r²SCAN gives HgTi$_{8}$ (I4/mmm, #139) a DOS within ~0.2 eV of E$_{F}$ of 1.218 states/eV per atom.

PBEsol predicts that Nb2VMo (P4/mmm) has a Debye temperature from elastic constants of 295.8 K.

r²SCAN predicts that Zn$_{2}$SiO$_{4}$-III (+1% equibiaxial strain in (010)) has a V/N of 13 Å^3/atom. Measurements on unstrained Zn2SiO4 (R-3) find a volume of 12.46 Å³/atom (diffraction).

r²SCAN gives In$_{2}$B$_{2}$PSbAs$_{2}$ (Pm, #6) a ρ of 5.523 g cm⁻³ and a cell angle beta (conventional cell) of 90.06 deg.

PBEsol predicts that ZnCdC2N4 (R-3m) (2 + 2 superlattice) has a V/N of 12 Å^3/atom.

r²SCAN gives Hg3Zn2STe4 (Cm) (remark: doubtful: the gap is so narrow that the bands may be inverted) an electron band mass of 0.03 m₀.

r2SCAN50 gives GaIn$_{6}$P$_{7}$ (R3m, #160) a V/N of 24 Å^3/atom.

PBEsol gives Ca2CuO2Cl (R-3m) a modulus of rigidity (Hill average) of 25.20 GPa, an aggregate Young's modulus Y (VRH) of 67.09 GPa, an elastic stiffness constant C$_{11}$ of 105.2 GPa, an elastic stiffness constant C$_{12}$ of 52.89 GPa and an elastic stiffness constant C$_{13}$ of 41.34 GPa.

HSE06+D3 predicts that GaSbSe$_{4}$ (P$\bar{4}$2c, #112) (in the GaPSe$_{4}$ lattice) has an average distance from each atom to its closest neighbor of 2.420 angstrom and a mean Sb-site bond distance (CN = 4) of 2.475 angstrom.

HISS predicts that RhAlMo$_{2}$ (Cmmm, #65) (remark: doubtful) has a DOS within ~0.2 eV of E$_{F}$ of 0.449 states/eV per atom and an average v$_{F}$ of 6.066 10⁵ m/s.

r2SCAN+D3(BJ)-ATM gives SnNbZr (I4/mmm, #139) (+3% equibiaxial strain in (110)) a DOS within ~0.2 eV of E$_{F}$ of 0.551 states/eV per atom, a strain energy per atom of 36.25 meV atom⁻¹ and a mean biaxial stress (tension positive) of 8.597 GPa.

HISS gives GaNi$_{2}$Mg (P4/mmm, #123) (in the MgPd$_{2}$Ga lattice) (remark: doubtful: it relaxed to a cell whose proportions differ from the given one's by over 8%; without LO-TO splitting) a top zone-centre optical mode of 269 cm-1.